crystal; symmetry; case; experiment; functional; remark; result
ZrSiC2; Cm; -; -; r²SCAN+rVV10; -; volume 13 Å³/atom
rh-In2O3; -; (0001) surface, 4.9-Å-thick slab; bulk In2O3 (rhombohedral (corundum-type), from the matched diffraction card and hexagonal indexing, R-3c): optical gap 3.08 eV (powder, UV-visible absorption); RPBE; -; theoretical band gap 1.2 eV
scheelite-type LuVO4; I41/a; (001) surface, 11.0 Å film; -; DFT (PBE); -; electron affinity 4.8 eV
FeNiTlS2; I-4m2; (100) surface, 5.5-Å-thick slab; -; DFT (PBEsol); not the ground state; surface energy 0.7 J/m2
alpha-SnO; -; neutral V_Sn, supercell of 32 atoms; -; PBE+D3(BJ); -; "mean outward shift of the defect site's first shell of neighbours 0.187 Å; largest shift of a host atom 0.187 Å"
monoclinic GaTe; C2/m; sheet, 2 layers; -; HSE06@PBE; doubtful: the k-mesh, or the interpolation on it, may be too coarse; electron affinity 3.7 eV
hP12-WB2; P63/mmc; -; -; DFT (PBE); -; density of states within about 0.4 eV of the Fermi level 0.280 states/eV per atom
FeCo2Zn; P4/mmm; (110) surface, 8.1-Å-thick slab; -; DFT (PBE); -; "density of states within about 0.2 eV of the Fermi level 1.003 states/eV per atom; spin polarisation near the Fermi level -64.41 %; largest spin moment on one atom 2.784 μB"
MgZnGe2O6; R3; -; -; DFT-LDA; -; "lattice constant a 4.926 Å; lattice constant c 13.65 Å"
stishovite (SiO2); -; Al_Si, 1-in-16 replacement; -; MACE-MPA-0 (machine-learned potential); -; substitution energy 0.0 eV
Ta2W; P4/mmm; (110) surface, 6.9-Å-thick slab; -; DFT (PBE); -; surface energy 2.7 J/m2
Janus PtSSe; P3m1; free-standing 2D crystal, thickness of 4 layers; -; rev-vdW-DF2; -; cleavage energy 0.6 J/m2
TaMoN; P4/nmm; O_N, 1-in-8 replacement; -; DFT-LDA; doubtful: it includes the strain energy of another functional's geometry; substitution energy -0.5 eV
InAlGa4N6; Cm; -; -; PET-MAD-S 1.6 (machine-learned potential); -; volume 12 Å³/atom
Ag7Au5In2Sn2; I-42m; -; -; PET-MAD-S 1.6 (machine-learned potential); -; volume 19 Å³/atom
Cr2Se2Te; R3m; free-standing 2D crystal, 1 ML; -; rev-vdW-DF2; doubtful; electron affinity 5.2 eV